Computed values

Formula & Space group & Case & expt. & Functional & Remark & Result \\
\hline
AgAlO2 & P63/mmc & Pd substituting for Al, 1 in 8 & undoped AgAlO2 (β, cristobalite type): band gap 2.83 eV & optB86b-vdW & - & calculated largest energy gap near the Fermi level 0.977 eV; calculated energy gap between occupied and unoccupied states 0.000 eV \\
Zn$_{3}$Cd$_{2}$Se$_{2}$Te$_{3}$ & Cm & Cl atom occupying a Se lattice site (next to 3 Cd and 1 Zn), doped with 16.7% chlorine & - & HSE06 & - & calculated largest energy gap near the Fermi level 1.601 eV; calculated energy gap between occupied and unoccupied states 0.000 eV \\
HgFeC4N4S4 & I-4 & - & - & HSE06 & doubtful & calculated largest energy gap near the Fermi level 2.401 eV \\
Al$_{5}$Ga$_{3}$P$_{5}$As$_{3}$ & Cm & - & - & PBEsol+D3(BJ) & - & calculated largest energy gap near the Fermi level 1.291 eV; calculated energy gap between occupied and unoccupied states 1.291 eV \\
SnGe3O8 & C2 & Bi substituting for Ge (site 2 of 2), 1 in 6 & - & HSE06 & - & calculated largest energy gap near the Fermi level 1.756 eV; calculated energy gap between occupied and unoccupied states 1.685 eV; total spin magnetic moment of the cell 1 μ_B; maximum local spin moment 0.289 μ_B \\
Os$_{3}$Ag$_{3}$K$_{3}$I$_{2}$Cl$_{16}$ & P1 & distant dopant pair & - & HSEsol & - & calculated largest energy gap near the Fermi level 1.192 eV; calculated energy gap between occupied and unoccupied states 1.165 eV; total spin magnetic moment of the cell 6 μ_B; maximum local spin moment 1.353 μ_B \\
diindium pentatelluride & P1 & - & - & HSE06+D3(BJ) & - & calculated largest energy gap near the Fermi level 1.256 eV; calculated energy gap between occupied and unoccupied states 1.256 eV \\
Cd6S2Se3Te & P3m1 & - & - & HSE06 & - & calculated largest energy gap near the Fermi level 0.634 eV; calculated energy gap between occupied and unoccupied states 0.634 eV \\
Pb$_{7}$Se$_{5}$Te$_{2}$ & C2/m & neutral Se vacancy defect (site 3 of 3), supercell of 42 atoms & - & HSE06 & - & calculated largest energy gap near the Fermi level 0.655 eV; calculated energy gap between occupied and unoccupied states 0.655 eV \\
Mg$_{3}$CaO$_{4}$ & Pmmm & neutral O vacancy defect (site 2 of 3), supercell of 32 atoms & - & DSH & - & calculated largest energy gap near the Fermi level 4.734 eV; calculated energy gap between occupied and unoccupied states 4.734 eV \\
CdHg3ZnTe5 & R3m & Se substituting for Te (site 4 of 5), 1 in 20 & - & CAM-B3LYP & - & calculated largest energy gap near the Fermi level 2.497 eV; calculated energy gap between occupied and unoccupied states 2.497 eV \\
Cu2ZnSiS4 & Pmn21 & Cd substituting for Si, 1 in 4 & undoped Cu2ZnSiS4 (orthorhombic, wurtzite-derived, Pmn21): band gap 3.04 eV & rMS-RPBEl & - & calculated largest energy gap near the Fermi level 1.705 eV; calculated energy gap between occupied and unoccupied states 0.000 eV \\
strontium stannate & Imma & Hf atom occupying a Sr lattice site, 1/8 substitution & undoped SrSnO3 (perovskite, Pnma): optical gap 4.06 eV & HISS & doubtful: the cell isn't fully relaxed & calculated largest energy gap near the Fermi level 2.978 eV; calculated energy gap between occupied and unoccupied states 0.856 eV \\
wurtzite gallium nitride & - & - & band gap 3.51 eV (wurtzite, 2 K) & LDA & - & calculated largest energy gap near the Fermi level 2.087 eV; calculated energy gap between occupied and unoccupied states 2.087 eV \\
AlIn$_{3}$Sc$_{2}$N$_{6}$ & Pmm2 & - & - & DD-r2SCANH & - & calculated largest energy gap near the Fermi level 2.197 eV; calculated energy gap between occupied and unoccupied states 2.197 eV \\
BiTl$_{2}$ScS$_{4}$ & P2/m & neutral H interstitial, supercell of 32 atoms & - & optB88-vdW & - & calculated largest energy gap near the Fermi level 0.780 eV; calculated energy gap between occupied and unoccupied states 0.000 eV \\
Li$_{2}$CsBr$_{3}$ & P$\bar{4}$m2 & - & - & DD-PBE0 & - & calculated largest energy gap near the Fermi level 7.355 eV; calculated energy gap between occupied and unoccupied states 7.355 eV \\
wolframite-type NiMoO4 & P2/c & Sn substituting for Ni, 1 in 4 & undoped NiMoO4 (P2/c): band gap 1.7 eV (polycrystal, 295 K, optical reflectance edge) & HSE06 & not the ground state; doubtful & calculated largest energy gap near the Fermi level 1.547 eV; calculated energy gap between occupied and unoccupied states 0.561 eV; total spin magnetic moment of the cell 4 μ_B; maximum local spin moment 1.697 μ_B \\
WZ indium phosphide & - & - & InP (P63mc): band gap 1.42 eV (nanostructure, 300 K, photoluminescence) & OFR2 & - & calculated largest energy gap near the Fermi level 0.746 eV; calculated energy gap between occupied and unoccupied states 0.746 eV \\
Ga$_{2}$Zn$_{3}$Ge$_{3}$N$_{8}$ & P$\bar{4}$ & Sb atom occupying a Ge lattice site (site 1 of 2), doped with 16.7% antimony & - & HSE06 & - & calculated largest energy gap near the Fermi level 2.058 eV; calculated energy gap between occupied and unoccupied states 0.000 eV \\
SrSnF6 & P312 & neutral Li interstitial, 24-atom cell & - & optB86b-vdW & - & calculated largest energy gap near the Fermi level 5.115 eV; calculated energy gap between occupied and unoccupied states 0.000 eV \\
Ge$_{4}$Se$_{3}$Te & Pmn2$_{1}$ & Cl atom occupying a Te lattice site, 1/4 substitution & - & HSE06 & - & calculated largest energy gap near the Fermi level 0.845 eV; calculated energy gap between occupied and unoccupied states 0.000 eV \\
AlInBP$_{3}$ & P3m1 & - & - & HISS & - & calculated largest energy gap near the Fermi level 1.247 eV; calculated energy gap between occupied and unoccupied states 1.247 eV \\
SrB$_{2}$MnO$_{6}$ & R$\bar{3}$ & neutral Mn interstitial, supercell of 40 atoms & - & SCAN+rVV10 & - & calculated largest energy gap near the Fermi level 1.134 eV; calculated energy gap between occupied and unoccupied states 0.480 eV \\